compound & symmetry & method & result & observed \\
\hline
CoB & I4$_{1}$/amd & GGA-PBE & formation energy -0.36 eV per atom & - \\
CeIr$_{6}$Sb & Fm$\bar{3}$m & r²SCAN & density 18.27 g/cm³; energy above competing phases 209 meV/atom; cohesive energy 6.36 eV/atom; states at Fermi level 0.42 per eV per atom & - \\
MnSI & Pmmn & r2SCAN+rVV10 & net magnetic moment 1.33 μB per atom & - \\
CuMn$_{2}$Cl$_{6}$ & C2/m & r2SCAN+U & calculated band gap 0.00 eV & - \\
CoCu$_{3}$Al$_{6}$ & P3m1 & r²SCAN & formation energy -0.31 eV per atom & - \\
CaRhPdB$_{2}$ & F222 & r²SCAN & formation energy -0.51 eV per atom & - \\
CsNaSiAs$_{2}$ & Cmme & GGA-PBE & formation energy -0.44 eV per atom & - \\
EuHg & Pm$\bar{3}$m & r²SCAN & formation energy -0.63 eV per atom & - \\
Cs$_{2}$PaF$_{7}$ & Cmme & HSE & calculated least direct gap 6.56 eV & - \\
Rb$_{3}$TaS$_{4}$ & I$\bar{4}$3m & HSEsol & formation energy -1.34 eV per atom & - \\
YbIF & P4/nmm & GGA-PBE & density 6.39 g/cm³; cohesive energy 3.99 eV/atom & - \\
orthorhombic BaCl$_{2}$ (010) & - & r²SCAN & surface energy 0.33 J/m² & - \\
NaCaAlF6 & P321 & r2SCAN0 & calculated band gap 10.92 eV & - \\
AgCrO$_{4}$ & C2/c & r2SCAN+U & net magnetic moment 0.00 μB per atom & - \\
CaZrNi$_{2}$Bi$_{2}$ & P$\bar{4}$m2 & r²SCAN & formation energy -0.56 eV per atom & - \\
NaMoO$_{2}$ & P$\bar{1}$ & r2SCAN+rVV10 & volume 10.4 Å³ per atom & - \\
CaSn3I8 & R-3m & HSE & calculated least direct gap 2.45 eV & - \\
CNBr$_{3}$ & Pnma & HSE06+D3 & volume 27.4 Å³ per atom & - \\
Hf$_{2}$FeP$_{2}$ & P$\bar{3}$m1 & r2SCAN+rVV10 & net magnetic moment 0.00 μB per atom & - \\
Rb$_{3}$Fe$_{2}$Cl$_{8}$ & Amm2 & r2SCAN+U+rVV10 & density 2.81 g/cm³ & - \\
LaOsP & P2$_{1}$3 & GGA-PBE & formation energy -0.83 eV per atom & - \\
ScAlN$_{2}$ & R$\bar{3}$m & r²SCAN & net magnetic moment 0.00 μB per atom & - \\
InGaIr$_{2}$S$_{6}$ & Fdd2 & r²SCAN & volume 19.2 Å³ per atom & - \\
TiMo & Pm$\bar{3}$m & r2SCAN+rVV10 & formation energy 0.00 eV per atom & - \\
hexagonal LaPO$_{4}$ & - & r²SCAN & volume 16.3 Å³ per atom & LaPO4 (P21/c): volume 12.66 Å³/atom (diffraction) \\
HfVI$_{6}$ & P$\bar{3}$1m & r2SCAN+rVV10 & bipolar splitting 0.00 eV & - \\
tetragonal Cu2MnGaTe4 & I-42m, #121 & HSE & formation energy -0.39 eV per atom & - \\
AgAuBr$_{2}$Cl$_{2}$ & C2/c & rev-vdW-DF2 & density 5.68 g/cm³; energy above competing phases -2 meV/atom & - \\
Ta3GeC & Pnma & r²SCAN & net magnetic moment 0.00 μB per atom & - \\
CuCo$_{2}$F$_{6}$ & C2/m & r2SCAN+U & volume 11.4 Å³ per atom & - \\
Sn$_{9}$Si$_{16}$O$_{30}$S$_{20}$ & P$\bar{1}$ & r2SCAN+rVV10 & net magnetic moment 0.00 μB per atom & - \\
LiPtGa$_{2}$ & Fm$\bar{3}$m & GGA-PBE & density 9.63 g/cm³; energy above competing phases -52 meV/atom; cohesive energy 3.71 eV/atom; states at Fermi level 0.23 per eV per atom & - \\